Simulation summary

When CrMoO3F3 (space group R3) is calculated with r2SCAN+U, the density is 4.09 g/cm³. When tetragonal MgK2SbI (space group No. 129) is calculated with optB86b-vdW, the volume is 36.0 Å³/atom. When orthorhombic SrBaSbO3N (space group No. 44) is calculated with DFT (r2SCAN), the energy of formation is -1.95 eV/atom. When Ba3SrPa2O9 (space group P-3m1) is calculated with DFT (r2SCAN), the density is 6.78 g/cm³, the energy above competing phases is 42 meV/atom and the cohesive energy is 6.54 eV/atom. When orthorhombic Mn3K3RbF11 (space group No. 38) is calculated with r2SCAN+U, the density is 3.31 g/cm³, the energy above competing phases is 35 meV/atom and the states at Fermi level is 0.09 per eV per atom. When rhombohedral Au2Na3K3S4 (space group No. 155) is calculated with hybrid DFT (HSE06), the calculated band gap is 3.42 eV. Experimentally, AuBr (phase not stated) has a cohesive energy of 494 kJ/mol, or 2.56 eV per atom (heats of formation). Experimentally, AuBr (tetragonal) has a density of 8.2 g/cm³ (298 K). We ran r2SCAN+rVV10 on P-AuBr and found that its density is 8.45 g/cm³ and its cohesive energy is 2.75 eV/atom. When monoclinic IrNi3Cs4O8 (space group No. 12) is calculated with DFT (r2SCAN), the energy of formation is -1.26 eV/atom. We ran r2SCAN+rVV10 on tetragonal AlBeCsAs2 (space group No. 119) and found that its net moment is 0.00 μB/atom. We ran r2SCAN+rVV10 on triclinic Pt3K2Sb (space group No. 2) and found that its calculated band gap is 0.00 eV. When orthorhombic CuO (space group No. 66) (double counting: following, kelvin: 600) is calculated with PBEsol+DMFT at 600 K, the magnetic ions' share of the states at the poorer edge of the gap by DMFT, taken as 0 if there is no gap or a wide band sets it is 43 %. We ran DFT (PBE) on orthorhombic MnCuKS2 (space group No. 66) and found that its largest atomic moment is 3.47 μB, its magnetisation is 0.00 T and its lead of parallel spins over the best other order is -485 meV per magnetic atom. We ran r2SCANh on La3CdAlS7 (space group P63) and found that its net moment is 0.00 μB/atom. We ran r2SCAN+U on orthorhombic V3FeO9 (space group No. 62) and found that its volume is 19.8 Å³/atom. We ran the RPA on the volume (on PBEsol's orbitals) on tetragonal Cd2Mg2SeS3 (space group No. 115) and found that its volume by the RPA is 24.44 Å³ per atom. We ran hybrid DFT (HSE06) on Sr2OTe (space group P3121) and found that its volume is 31.2 Å³/atom. When orthorhombic CoNiCs2O4 (space group No. 36) is calculated with r2SCAN+U, the energy of formation is -1.31 eV/atom. When monoclinic Ir2CoMnSi2 (space group No. 11) is calculated with DFT (r2SCAN), the shear modulus is 70 GPa and the Young's modulus is 183 GPa. When TlAuF4 (space group I4/mcm) is calculated with hybrid DFT (HSE06), the calculated band gap is 3.36 eV. We ran DFT (r2SCAN) on KB2H7 (space group Pbca) and found that its calculated band gap is 6.96 eV. When cubic Pd7Lu12 (space group No. 204) is calculated with DFT (r2SCAN), the volume is 23.3 Å³/atom. In the lab, LiGaS2 (orthorhombic Pna21) shows a band gap of 4.15 eV (single crystal, optical absorption). When LiGaS2 (space group P3121) is calculated with hybrid DFT (HSE06), the calculated least direct gap is 3.80 eV. When monoclinic ZrCu2Te3 (space group No. 12) is calculated with hybrid DFT (HSE06), the calculated band gap is 0.38 eV. When rhombohedral CrScO2 (space group No. 166) is calculated with r2SCAN+U, the energy of formation is -2.77 eV/atom. We ran r2SCAN+rVV10 on cubic TaIn3S4 (space group No. 217) and found that its energy of formation is -0.65 eV/atom. We ran DFT (PBE) on triclinic GaCsSi2S6 (space group No. 1) and found that its density is 2.92 g/cm³, its energy above competing phases is -21 meV/atom and its cohesive energy is 3.94 eV/atom. We ran DFT (r2SCAN) on HfNi2ZnAl4 (space group I4/mmm) and found that its bulk modulus is 133 GPa. When monoclinic Mg2AsN3 (space group No. 9) is calculated with r2SCAN with spin-orbit coupling, the spin splitting at the valence edge in r2SCAN is 0.000 meV, the Rashba coefficient of the valence edge in r2SCAN is 0.01 eV Å, the spin splitting at the conduction edge in r2SCAN is 0.000 meV, the Rashba coefficient of the conduction edge in r2SCAN is 0.03 eV Å and the valley splitting of the valence edge in r2SCAN is 0.000 meV. When K2TiSiO5 (space group C2/m) is calculated with DFT (r2SCAN), the net moment is 0.00 μB/atom. When monoclinic Li3NaRbBr5 (space group No. 4) is calculated with DFT (r2SCAN), the energy of formation is -1.77 eV/atom. When hexagonal GeCl2 (space group No. 171) is calculated with rev-vdW-DF2, the energy of formation is -0.90 eV/atom. We ran hybrid DFT (HSE06) on monoclinic Hg3Tl2Ge2Te8 (space group No. 5) and found that its calculated band gap is 1.18 eV.